Task: estimate the HSE06@PBE result for Ca2BiNbO6 (I4/m, No. 87).
Answer: computed bandgap 3.3 eV

Q: What does PBE+U give for Ta3NbV4O20 (Pm)?
A: The average volume per atom is 17 Å^3/atom.

Q: What does revPBE give for CoPtNi2Al4 (I4/mmm)?
A: The computed bandgap is 0.0 eV.

Q: What does rigid-ion Morse (force field) give for ZrGeO4 (P2/c, No. 13)?
A: The incompressibility is 205 GPa.
As measured, ZrGeO4 (I41/a) has a bulk modulus of 238 GPa (high-pressure angle-dispersive powder X-ray diffraction).